Calculated properties

According to DFT-PBEsol, gamma''-NbNi3 [I4/mmm] has a room-temperature resistivity of 10.7 uOhm cm.

Measurements on WP (Pnma) find a resistivity of 40 μΩ cm (orthorhombic MnP-type (B31), single crystal, 295 K, four-probe resistivity). At the DFT-PBEsol level, orthorhombic WP shows a room-temperature resistivity of 34.7 uOhm cm.